Simulation summary

According to PET-MAD-S 1.6 (machine-learned potential), ordered Sn0.125Si0.875C [P3m1] (remark: without LO-TO splitting) has a highest optical phonon frequency at Γ of 923 cm-1. At the r2SCAN+SOC level, C15 MgZn2 [Fd-3m] (remark: without LO-TO splitting) shows a highest optical phonon frequency at Γ of 277 cm-1. At the GFN1-xTB (tight binding) level, lonsdaleite germanium ([11-20] axis strained uniaxially by -2.25%) (remark: without LO-TO splitting) shows a highest optical phonon frequency at Γ of 241 cm-1. Measurements on unstrained Ge (4-layer polytype, P63/mmc) find a highest zone-centre phonon of 299 cm⁻¹ (powder, Raman). At the MACE-MPA-0 (machine-learned potential) level, Au2CoSn [Fm-3m] (remark: without LO-TO splitting) shows a highest optical phonon frequency at Γ of 122 cm-1. According to PBE+D3(BJ), ZrPtS4 [P2/m] ([001] axis strained uniaxially by +1%) (remark: without LO-TO splitting) has a highest optical phonon frequency at Γ of 338 cm-1. According to SevenNet-l3i5 (machine-learned potential), rutile germanium(IV) oxide [P4_2/mnm] (+1.6% uniaxial deformation along [100], cell otherwise fixed) (remark: without LO-TO splitting) has a highest optical phonon frequency at Γ of 775 cm-1. Measurements on unstrained GeO2 (rutile-type, P42/mnm) find a highest zone-centre phonon of 873 cm⁻¹ (300 K, micro-Raman spectroscopy). According to MACE-MPA-0 (machine-learned potential), Cu4Sn4AsP3 [P-43m] (remark: without LO-TO splitting) has a highest optical phonon frequency at Γ of 174 cm-1. According to MACE-MPA-0 (machine-learned potential), PtCoNi6 [P4/mmm] (remark: without LO-TO splitting) has a highest optical phonon frequency at Γ of 254 cm-1. At the SevenNet-0+D3(BJ) (machine-learned potential) level, cubic perovskite yttrium monoaluminate (remark: without LO-TO splitting) shows a highest optical phonon frequency at Γ of 808 cm-1. At the PET-OMAD-S (machine-learned potential) level, ordered W0.5Mo0.5S3 [P4mm] (remark: without LO-TO splitting) shows a highest optical phonon frequency at Γ of 528 cm-1. According to DFT-PBEsol, Ge2Si [C2/m] (under biaxial strain of +1% in the (001) plane) (remark: without LO-TO splitting) has a highest optical phonon frequency at Γ of 451 cm-1. According to PBE+D4, AgHF2 [R-3m] (remark: without LO-TO splitting) has a highest optical phonon frequency at Γ of 1462 cm-1.